Computed values

[r2SCAN with HSE06 band edges] CaMgSi in Pnma, point defect V_Si (remark: further charges may be stable): (+1/+2) CTL above the VBM = 0.24 eV, (+1/+2) CTL below the CBM = 0.05 eV, (0/+1) CTL above the VBM = 0.28 eV, (0/+1) CTL below the CBM = 0.01 eV
[r2SCAN+rVV10 with HSE06 band edges] Sr3AlP3 in Cmce, point defect V_Sr, 8f site at (0, 0.17, 0.15): number of singly occupied orbitals in the -1 charge state = 1, number of singly occupied orbitals in the -2 charge state = 0.00
[HSE06] NiSi3P4 in I-42m, (001) surface plane, top layer NiSi, then 2 P, from the bulk band edges: CBM depth below vacuum = 3.71 eV
[HSE06] HfSiO4 in I41/amd, Ti on Hf's site next to a vacancy of Si (remark: the host may rearrange around Ti_Hf–v_Si(-5); Ti_Hf–v_Si(-5) may not be converged; Ti_Hf–v_Si can rearrange into a lower defect; v_Si(-4) may not be converged; v_Si can rearrange into a lower defect): complex binding energy (Ti_Hf⁻¹ + V_Si⁻⁴ → (Ti_Hf-V_Si)⁻⁵, positive = bound) = -0.89 eV
[r2SCAN+rVV10] Cu2SiTe3 in Imm2, (101) surface, ending in 2 Cu over Si: electron work function = 4.85 eV
[r2SCAN with HSE06 band edges] AlTaO4 in C2/m, point defect Ti_Ta, at the allowed chemical potentials that minimize its formation energy: defect formation energy at the valence band maximum (q = +2) = 0.31 eV, defect formation energy at the valence band maximum (q = 0) = 1.89 eV, defect formation energy at the valence band maximum (q = -1) = 3.20 eV
[r2SCAN] NaMgAs in P4/nmm, point defect V_Na⁰, Na-rich limit: defect formation energy without geometry optimisation = 2.27 eV
[r2SCAN] Mn0.25Rh0.75Sn2 in I4/mcm, random alloy: average magnitude of the local Rh spin moment (atomic spheres) = 0.05 Bohr magnetons, average magnitude of the local Mn spin moment (atomic spheres) = 3.58 Bohr magnetons
[r2SCAN] ceria (CeO2) in Fm-3m, (110) surface, ending in half a plane of CeO2 over CeO2: outward relaxation of surface O atoms relative to the slab center = -0.10 Å, outward relaxation of surface Ce atoms relative to the slab center = -0.24 Å
[r2SCAN] LaY3O6 in Ia-3, (100) surface plane, top layer half a layer of O, then half a layer of Y, Y, 2 O, half a layer of O and 2 O, from the bulk band edges: CBM depth below vacuum = 1.81 eV
[r2SCAN] M-type GdTaO4 in C2/c, (110) surface, ending in GdO over O, from the bulk band edges: ionization potential (IP) = 5.55 eV
[r2SCAN] Co3In2O8 in C2/m: total magnetic moment per atom = 0.08 μB/atom
[r2SCAN with HSE06 band edges] SrBe2N2 in I4/mcm, point defect H_i: (−1/+1) CTL above the VBM = 2.21 eV, (−1/+1) CTL below the CBM = 0.85 eV
[r2SCAN] cuspidine-type La4Ga2O9, point defect V_Ga⁰, 4e site (0.28, 0.69, 0.87), under Ga-rich conditions: formation energy E_f = 7.66 eV
[r2SCAN with HSE06 band edges] delafossite AgAlO2 in R-3m, point defect O_i (remark: further charges may be stable): (−1/0) CTL above the VBM = 2.28 eV, (−1/0) CTL below the CBM = 0.52 eV, (−2/−1) CTL above the VBM = 2.33 eV, (−2/−1) CTL below the CBM = 0.48 eV
[r2SCAN] SrSbAsO6 in P312, (0001) surface, ending in half a plane of Sr over 3 O, from the bulk band edges: CBM depth below vacuum = 0.74 eV
[r2SCAN] Sr-fresnoite (Sr2TiSi2O8): V/N = 13.7 Å^3/atom; vs expt.: volume 13.38 Å³/atom (293 K, diffraction)
[r2SCAN with HSE06 band edges] Ca2BiO2(AsO4) in Cmc2_1, point defect O_i, at the allowed chemical potentials that minimize its formation energy (remark: further charges may be stable): defect formation energy at mid-gap = 1.20 eV
[r2SCAN+U] FeGaO3 in R-3c, disordered solid solution: formation energy per atom = -1.91 eV/atom
[r2SCAN] monoclinic Cu6Sn5, point defect V_Cu⁰, 4e site (0, 0.16, 0.25), under Cu-rich conditions: defect formation energy without geometry optimisation = 0.29 eV, total magnetic moment change ΔM = 0.0 Bohr magnetons
[r2SCAN] TiCu2 in Cmcm, point defect V_Ti⁰, Ti-rich limit: defect formation energy without geometry optimisation = 2.11 eV, total magnetic moment change ΔM = 1.5 Bohr magnetons
[r2SCAN] Ni3Pd7 in C2/m, (010) surface plane, top layer Ni3Pd7, then Ni3Pd7: direction-averaged surface stress (tensile positive) = 2.5 N/m
[r2SCAN] CaZn2P2 in P-3m1, (10-12) surface plane, top layer half a layer of Ca, then Zn, from the bulk band edges: CBM depth below vacuum = 2.29 eV
[r2SCAN] Mn3Ru3ZnP4 in P-6m2, (10-10) surface, ending in Zn over 2 Ru and, on the other side, ending in Mn over 2 P: surface energy averaged over both terminations = 1.53 J/m², directionally averaged mean tensile surface stress f = 2.3 N/m
[r2SCAN+U] SrZnCr(PO4)2 in P-1, (001) surface, ending in Sr over O, from the bulk band edges: CBM depth below vacuum = 0.75 eV
[DD-RSH-CAM] alpha-Si3N4 in P31c, point defect V_N, Wyckoff site 2a, x = 0, y = 0, z = 0.29: (0/+1) CTL above the VBM = 3.31 eV, (0/+1) CTL below the CBM = 3.98 eV, (−1/0) CTL above the VBM = 3.91 eV, (−1/0) CTL below the CBM = 3.39 eV, (−2/−1) CTL above the VBM = 5.74 eV, (−2/−1) CTL below the CBM = 1.55 eV
[HSE06] AgAuF4 in I4/mcm, point defect O_F: (−1/0) CTL above the VBM = 2.06 eV, (−1/0) CTL below the CBM = 0.60 eV
[r2SCAN] Hf0.733Mg0.267Rh in Pm-3m, random alloy (remark: The cell didn't keep the structure that is given, since it was strained by 5%, so its values are those of a distorted form): V/N = 16.7 Å^3/atom
[r2SCAN+U] Sr3Fe2O5Cl2 in I4/mmm, (001) surface plane, top layer Cl, then Sr, from the bulk band edges: ionization potential (IP) = 5.99 eV
[HSE06] SrGa2Al2O7 in C2/c, disordered solid solution: theoretical band gap = 4.90 eV
[r2SCAN] D03 Ta3W in Fm-3m, Al at infinite dilution (remark: it replaces Ta; with a chemical potential of -0.01 eV for the replaced atom): solution energy E_sol (elemental solute reference) = -0.52 eV
[r2SCAN] La2Te4O11 in C2/c, (001) surface plane, top layer half a layer of O, then Te, from the bulk band edges: CBM depth below vacuum = 1.89 eV